crystal & space group & case & method & remark & computed band gap [eV] & experimental value \\
\hline
CdZn5O6 & P3m1, no. 156 & ε_biax = +0.5% in the (0001) plane & DFT (PBE) & - & 0.2 & - \\
Cd2Hg2SeTe3 & Cm, no. 8 & - & hybrid DFT (HSE06) & - & 0.2 & - \\
W2Mo2S3Te5 & Pm, no. 6 & (001) plane strained biaxially by -3.6%, remaining dimensions unchanged & PBE0@PBE & - & 1.2 & - \\
ilmenite CdSnO3 & R-3 & - & DFT (PBEsol) & - & 1.0 & band gap 3.07 eV (ilmenite) \\
Mg2HfSnO6 & Fm-3m & at 4.5 GPa & GLLB-SC & - & 4.5 & - \\
Au3NbSe3S & R3m, no. 160 & - & PBE0@PBE & - & 1.9 & - \\
ZrGeSi2O8 & P3m1, no. 156 & lattice parameters set to TiGeSi2O8 values & hybrid DFT (HSE06) & - & 6.0 & - \\
In5BN6 & P31m, no. 157 & - & SCAN & - & 0.4 & - \\
Pb4S2SeTe & Pm, no. 6 & - & DFT (LDA) & doubtful: the gap is so narrow that the bands may be crossed or inverted & 0.1 & - \\
SnPbSeTe & Pmn21 & at 1.5 GPa & rev-vdW-DF2 & - & 0.4 & - \\
perovskite KBiO3 & - & - & DFT (PBE) & - & 0.0 & KBiO3 (phase not stated): band gap 2.04 eV \\
GeSb2STe3 & - & atomically thin sheet, +0.8% uniaxial strain along the shortest lattice vector & hybrid DFT (HSE06) & - & 0.4 & - \\
Zn3In2S6 & P3m1, no. 156 & - & hybrid DFT (HSE06) & - & 0.7 & band gap 2.8 eV (optical absorption) \\
B6P3AsSb2 & Pm & - & DFT (PBE) & - & 0.5 & - \\
PbAl2HfO6 & R32, no. 155 & - & DFT (PBEsol) & - & 2.3 & - \\
ZrSe2 & I4_1/amd, no. 141 & - & hybrid DFT (HSE06) & - & 0.5 & ZrSe2 (1T, P-3m1): band gap 1.1 eV \\
PbZrO3 & Amm2, no. 38 & ε_biax = +1.2% in the (001) plane & HSEsol & - & 3.6 & - \\
NaLuS2 & R-3m, no. 166 & uniaxial [1-100] strain of +1.5% & HSE06@PBE & - & 3.4 & - \\
Ti4VN5 & R-3m, no. 166 & ε_biax = +0.75% in the (11-20) plane & DFT (PBEsol) & - & 0.0 & - \\
Cu3TeS3Cl & R3m & - & hybrid DFT (HSE06) & - & 1.8 & - \\
Mg3ZnO4 & R-3m, no. 166 & uniaxial [11-20] strain of -0.5% & DFT (PBE) & - & 3.1 & - \\
Tl3Br2I & P-6m2 & +0.5% uniaxial strain along [0001] & AM05 & - & 1.7 & - \\
Y3AlN4 & R-3m, no. 166 & - & hybrid DFT (HSE06) & - & 1.3 & - \\
w-AlN & - & - & GW (G0W0@LDA) & - & 5.9 & band gap 6.2 eV (2H, direct) \\